Calculated properties

CaNbO3 (space group R3c), (10-11) surface, ending in O over Nb, O and Ca by r2SCAN meta-GGA => WF 4.1 eV
CaAu3Al7 (space group R-3c), (0001) surface, ending in 3 Al over Au3Al by r2SCAN meta-GGA => WF 4.2 eV
ZrNiAl-type TbPdAl, (11$\bar{2}$1) face, 2 Pd termination above 2 Tb by r2SCAN meta-GGA => WF 3.5 eV
NbV$_2$S (space group #63), (100) face, NbV$_2$S termination above NbV$_2$S by r2SCAN meta-GGA => WF 3.6 eV
NiRu$_2$Ga$_3$ (space group #65), (001) face, half a layer of Ga termination above NiRu$_2$ by r2SCAN meta-GGA => WF 4.6 eV
Ti$_2$OF$_5$ (space group #139), (101) face, half a layer of F termination above Ti by r2SCAN meta-GGA => WF 5.6 eV
Y$_7$Pd$_2$Se$_2$ (space group #44), (010) face, Y termination above Y and Y by r2SCAN meta-GGA => WF 3.4 eV
Sc$_5$IrIn$_4$ (space group #123), (100) face, Ir (out of IrIn$_4$) termination above 3 Sc (out of 5 Sc) and IrIn$_4$ by r2SCAN meta-GGA => WF 3.7 eV
B2 NiAl (space group Pm-3m), (100) surface, ending in Ni over Al by r2SCAN meta-GGA => WF 4.7 eV; vs experiment: NiAl (CsCl structure (B2), Pm-3m): work function 4.81 eV ((110) face, photoemission low-energy cutoff)
Nd$_3$Pt$_7$Sb$_4$ (space group #12), (001) face, half a layer of Pt termination above Sb by r2SCAN meta-GGA => WF 4.2 eV
LaIr$_2$B$_2$C (space group #139), (110) face, 2 Ir termination above LaB$_2$C by r2SCAN meta-GGA => WF 4.2 eV
La4AlSi3 (space group Pmm2), (010) surface, ending in La2AlSi over La2Si2 by r2SCAN meta-GGA => WF 3.1 eV
YCr$_2$Si$_2$ (space group #139), (101) face, Y termination above Cr by r2SCAN meta-GGA => WF 2.7 eV
HfMn6Sn6 (space group P6/mmm), (0001) surface, ending in half a plane of Sn over Sn by r2SCAN meta-GGA => WF 4.6 eV
C14 WBe$_2$ (space group #194), (10$\bar{1}$1) face, half a layer of W termination above WBe by r2SCAN meta-GGA => WF 4.2 eV
LaRuSi$_3$ (space group #107), (101) face, half a layer of La termination above Si by r2SCAN meta-GGA => WF 3.0 eV
Sr$_2$NiPt$_3$Al$_4$ (space group #115), (001) face, Sr termination above Pt by r2SCAN meta-GGA => WF 2.1 eV
Hf3Mn2Ga6 (space group Pmmn), (011) surface, ending in 2 Mn over Ga and HfGa by r2SCAN meta-GGA => WF 4.2 eV
Nb$_{10}$Si$_7$ (space group #162), (0001) face, Nb$_2$Si termination above 3 Si by r2SCAN meta-GGA => WF 3.6 eV
SrRhGe$_3$ (space group #107), (101) face, Ge termination above Ge and Rh by r2SCAN meta-GGA => WF 4.7 eV
HfZr$_2$IrAu$_2$Al$_3$ (space group #38), (011) face, Al termination above ZrIrAl, Al, Au and Hf by r2SCAN meta-GGA => WF 4.1 eV
Mg$_5$Ta$_3$N$_8$ (space group #166), (0001) face, half a layer of Mg termination above 4 N by r2SCAN meta-GGA => WF 3.6 eV
Y$_3$ScAg$_4$ (space group #123), (100) face, half a layer of Ag termination above Y$_3$Sc by r2SCAN meta-GGA => WF 3.8 eV
SrMgIn$_3$ (space group #119), (112) face, In termination above SrMgIn by r2SCAN meta-GGA => WF 3.8 eV